First-principles data

PbZnS2 (R-3m), -4.5% biaxial strain in the (0001) plane by rev-vdW-DF2 → lattice constant a 3.749 Å, unit-cell edge length c 47.99 Å, mass density 5.744 g cm⁻³, average distance from each atom to its closest neighbor 2.464 Å, shortest Pb–neighbor distance in the first coordination shell 2.655 Å, maximum distance from Pb to its first-shell neighbors 2.655 Å
Na3BN2 (P21/c) by r²SCAN → lattice constant a 5.673 Å, cell length b 7.869 Å, unit-cell edge length c 7.808 Å, mass density 2.203 g cm⁻³, average distance from each atom to its closest neighbor 1.890 Å, β (conventional cell) 111.2 degrees; vs measured: a = 5.724, b = 7.944, c = 7.893 Å (X-ray powder diffraction, on the paper's own axes), density 2.1 g/cm³ (monoclinic)
WSe$_{2}$, 2D sheet by GGA-PBEsol → lattice constant a 3.270 Å, average distance from each atom to its closest neighbor 2.523 Å, height difference Δz between the highest and lowest atoms 3.349 Å
PdGeO$_{2}$ (No. 166) by GGA-PBEsol → lattice constant a 2.979 Å, unit-cell edge length c 18.79 Å, mass density 7.281 g cm⁻³, average distance from each atom to its closest neighbor 2.028 Å, shortest Ge–neighbor distance in the first coordination shell 2.002 Å, maximum distance from Ge to its first-shell neighbors 2.002 Å
Li2MnF4 (Cmmm), -1% biaxial strain in the (001) plane by GGA-PBEsol → lattice constant a 5.680 Å, cell length b 8.513 Å, unit-cell edge length c 3.203 Å, mass density 3.106 g cm⁻³, average distance from each atom to its closest neighbor 1.887 Å, shortest Li–neighbor distance in the first coordination shell 1.836 Å
Ba$_{2}$MgOsO$_{6}$ (No. 225), at 3 gigapascals by GGA-PBEsol → lattice constant a 7.968 Å, mass density 7.682 g cm⁻³, average distance from each atom to its closest neighbor 2.114 Å, mean distance d$_{avg}$ of the 6 nearest atoms from the Mg site 2.065 Å; vs measured: Ba2MgOsO6 (double perovskite, Fm-3m) at ambient pressure: a = 8.076 Å
Mo$_{4}$S$_{4}$SeTe$_{3}$ (No. 156), (0001) biaxial strain, ε = -0.5% by rev-vdW-DF2 → lattice constant a 3.303 Å, unit-cell edge length c 26.19 Å, mass density 6.533 g cm⁻³, average distance from each atom to its closest neighbor 2.507 Å, shortest S–neighbor distance in the first coordination shell 2.419 Å, maximum distance from S to its first-shell neighbors 2.432 Å
RuCoPtSi$_{6}$ (No. 42) by GGA-PBE → lattice constant a 5.461 Å, cell length b 5.467 Å, unit-cell edge length c 17.74 Å, mass density 6.567 g cm⁻³, average distance from each atom to its closest neighbor 2.383 Å
ScNi$_{6}$Al$_{6}$ (No. 71) by GGA-PBE → lattice constant a 4.912 Å, cell length b 8.213 Å, unit-cell edge length c 8.540 Å
TiVGe2 (Pmm2) by GGA-PBE → lattice constant a 2.941 Å, cell length b 4.132 Å, unit-cell edge length c 5.069 Å, mass density 6.579 g cm⁻³, average distance from each atom to its closest neighbor 2.661 Å
HfSSe (No. 156), (0001) biaxial strain, ε = +1.5% by r2SCAN+D3(BJ) → lattice constant a 3.738 Å, unit-cell edge length c 23.97 Å, mass density 6.631 g cm⁻³, average distance from each atom to its closest neighbor 2.600 Å, shortest Se–neighbor distance in the first coordination shell 2.660 Å, maximum distance from Se to its first-shell neighbors 2.674 Å
rhombohedral Al4C3 (R-3m) by DFT-LDA → lattice constant a 3.312 Å, unit-cell edge length c 24.77 Å, mass density 3.048 g cm⁻³, average distance from each atom to its closest neighbor 1.950 Å; vs measured: a = 3.33, c = 24.98 Å (D7_1 type), density 2.99 g/cm³ (specific gravity)
hexagonal Ge$_{2}$Sb$_{2}$Te$_{5}$, uniaxial strain ε = +1% along [1$\bar{1}$00] by rev-vdW-DF2 → lattice constant a 4.306 Å, unit-cell edge length c 17.06 Å, mass density 6.259 g cm⁻³, average distance from each atom to its closest neighbor 3.004 Å, shortest Te–neighbor distance in the first coordination shell 2.989 Å, maximum distance from Te to its first-shell neighbors 3.198 Å; vs measured: unstrained Ge2Sb2Te5 (HCP, P-3m1): a = 4.22, c = 17.17 Å; unstrained Ge2Sb2Te5 (trigonal, P-3m1): density 6.35 g/cm³ (single crystal, X-ray density)
CdZnSc4O8 (F-43m), at 20 GPa by r²SCAN → lattice constant a 8.601 Å, mass density 5.069 g cm⁻³, average distance from each atom to its closest neighbor 2.013 Å, mean distance d$_{avg}$ of the 6 nearest atoms from the Sc site 2.062 Å
NbMoN$_{2}$ (No. 187) by GGA-PBE → lattice constant a 2.924 Å, unit-cell edge length c 11.32 Å, mass density 8.594 g cm⁻³, average distance from each atom to its closest neighbor 2.196 Å
monoclinic AgO, (001) biaxial strain, ε = +1.6% by GGA-PBE → lattice constant a 5.770 Å, cell length b 3.815 Å, unit-cell edge length c 5.547 Å, mass density 7.063 g cm⁻³, average distance from each atom to its closest neighbor 2.069 Å, shortest Ag–neighbor distance in the first coordination shell 2.049 Å; vs measured: unstrained AgO (P21/c): density 7.5 g/cm³ (298 K)
Sn$_{2}$GeSiO$_{8}$ (No. 10), (001) biaxial strain, ε = -3% by GGA-PBEsol → lattice constant a 4.408 Å, cell length b 2.919 Å, unit-cell edge length c 9.424 Å, mass density 6.384 g cm⁻³, average distance from each atom to its closest neighbor 1.874 Å, shortest Ge–neighbor distance in the first coordination shell 1.896 Å
GeSi$_{2}$ (No. 119), (001) biaxial strain, ε = +1% by GGA-PBEsol → lattice constant a 3.942 Å, unit-cell edge length c 16.40 Å, mass density 3.356 g cm⁻³, average distance from each atom to its closest neighbor 2.392 Å, shortest Si–neighbor distance in the first coordination shell 2.376 Å, maximum distance from Si to its first-shell neighbors 2.412 Å
RbPbI$_{2}$Br (No. 123), at 3 gigapascals by GGA-PBEsol → lattice constant a 6.017 Å, unit-cell edge length c 5.597 Å, mass density 5.133 g cm⁻³, average distance from each atom to its closest neighbor 3.145 Å, shortest Rb–neighbor distance in the first coordination shell 4.109 Å, maximum distance from Rb to its first-shell neighbors 4.255 Å
CsCoAsO4 (Pna21) by PBE+U → lattice constant a 10.12 Å, cell length b 9.490 Å, unit-cell edge length c 5.536 Å
Ta$_{2}$Si (No. 140), (001) biaxial strain, ε = +1% by GGA-PBEsol → lattice constant a 6.205 Å, unit-cell edge length c 5.004 Å, mass density 13.44 g cm⁻³, average distance from each atom to its closest neighbor 2.593 Å, shortest Si–neighbor distance in the first coordination shell 2.502 Å, maximum distance from Si to its first-shell neighbors 2.638 Å; vs measured: unstrained Ta2Si (Al2Cu type, tetragonal, I4/mcm): a = 6.157, c = 5.039 Å; unstrained Ta2Si (I4/mcm): density 13.54 g/cm³ (X-ray)
YAlO3 (R-3c), +1.5% biaxial strain in the (0001) plane by GGA-PBEsol → lattice constant a 5.335 Å, unit-cell edge length c 12.50 Å, mass density 5.297 g cm⁻³, average distance from each atom to its closest neighbor 1.975 Å, shortest Al–neighbor distance in the first coordination shell 1.906 Å, maximum distance from Al to its first-shell neighbors 1.906 Å; vs measured: unstrained YAlO3 (Pnma): density 5.37 g/cm³ (298 K, Ce-activated)
PbSiP$_{2}$ (No. 156), (0001) biaxial strain, ε = +1.6% by PBE+D3(BJ) → lattice constant a 3.780 Å, unit-cell edge length c 8.420 Å, mass density 4.737 g cm⁻³, average distance from each atom to its closest neighbor 2.359 Å, shortest Pb–neighbor distance in the first coordination shell 2.645 Å, maximum distance from Pb to its first-shell neighbors 2.645 Å
delta2-MoN by GGA-PBEsol → lattice constant a 2.829 Å, unit-cell edge length c 5.651 Å, mass density 9.322 g cm⁻³, average distance from each atom to its closest neighbor 2.160 Å, shortest N–neighbor distance in the first coordination shell 2.160 Å, maximum distance from N to its first-shell neighbors 2.160 Å; vs measured: MoN (hexagonal): density 9.18 g/cm³ (theoretical density)